First-principles data

Task: estimate the derived from a Pourbaix diagram (r2SCAN+rVV10, with tabulated energies of ions and oxides) result for WMnO5 (P-1).
Answer: maximum Pourbaix decomposition energy per Mn atom at pH 0 from 1.23 to 1.8 V 1.07 eV